LaNi3Cu2 (#191) was studied in DFT-PBEsol, where its average volume per atom equals 14.2 Å^3/atom.
Within vdW-DF-C09, tetragonal CHN (at 4.5 GPa) is found to have an average volume per atom of 9.1 Å^3/atom.
Within DFT-r2SCAN, WMoSiN (#25) is found to have an average volume per atom of 12.8 Å^3/atom.
TaAl2F8 (#12) was studied in rVV10, where its average volume per atom equals 16.5 Å^3/atom.
Cs2TiBr5I (I4mm) (-1% biaxial strain in the (110) plane) was studied in DFT-HSE06, where its average volume per atom equals 37.9 Å^3/atom.
Lu2ZnIn (#139) was studied in DFT-PBEsol, where its average volume per atom equals 22.2 Å^3/atom.
Within DFT-r2SCAN, Ga2S3 (#167) is found to have an average volume per atom of 18.2 Å^3/atom. Experiment gives Ga2S3 (Cc) a volume of 21.34 Å³/atom (294 K, diffraction).
TiAs2S6 (#146) (+1.5% biaxial strain in the (0001) plane) was studied in HSE06+D3, where its average volume per atom equals 25.2 Å^3/atom.
LiH2N (#113) was studied in SevenNet-l3i5+D3(BJ) (machine-learned potential), where its average volume per atom equals 7.1 Å^3/atom. Experimentally, LiH2N (I-4) has a volume of 8.13 Å³/atom (diffraction).
Within WC, Ti6N (#65) is found to have an average volume per atom of 14.8 Å^3/atom.
ZrSc2Pt3Pd3In3 (Imm2) (-1% biaxial strain in the (100) plane) was studied in DFT-PBEsol, where its average volume per atom equals 17.1 Å^3/atom.
Within DFT-PBEsol, Ru2CoAl4 (#166) (-1% uniaxial strain along [11-20]) is found to have an average volume per atom of 14.0 Å^3/atom.
Rb2NbCl6 (#225) was studied in MACE-MPA-0 (machine-learned potential), where its average volume per atom equals 30.8 Å^3/atom.
Within DFT (LDA), In4S4TeSe (#44) is found to have an average volume per atom of 29.3 Å^3/atom.
Within BEEF-vdW, MgCd3SeTe2S (#6) is found to have an average volume per atom of 32.0 Å^3/atom.
Within DFT-PBEsol, Ba4O3 (#215) is found to have an average volume per atom of 30.6 Å^3/atom.
LiHfIrGe (F-43m) was studied in MS2, where its average volume per atom equals 14.8 Å^3/atom.
KTe (#55) (-2.4% biaxial strain in the (001) plane) was studied in DFT-r2SCAN, where its average volume per atom equals 34.7 Å^3/atom. In experiments on unstrained KTe (P63/mmc), the volume is 42.70 Å³/atom (diffraction).
CdZn2O3 (P31m) was studied in DFT-PBEsol, where its average volume per atom equals 13.1 Å^3/atom.
Mg2ZnCdSe4 (#8) (+1% biaxial strain in the (010) plane) was studied in DFT-r2SCAN, where its average volume per atom equals 26.3 Å^3/atom.
Within DFT-PBEsol, Sr3ZnO (Pm-3m) is found to have an average volume per atom of 26.5 Å^3/atom.
Within MS0, cubic InN (-1.2% uniaxial strain along [111]) is found to have an average volume per atom of 15.7 Å^3/atom. Measurements on unstrained InN (P63mc) find a volume of 15.39 Å³/atom (diffraction).
Within r2SCAN+rVV10, Ag2Sn (Cmcm) is found to have an average volume per atom of 19.5 Å^3/atom.
Sr2CdO3 (#164) was studied in optB88-vdW, where its average volume per atom equals 15.9 Å^3/atom.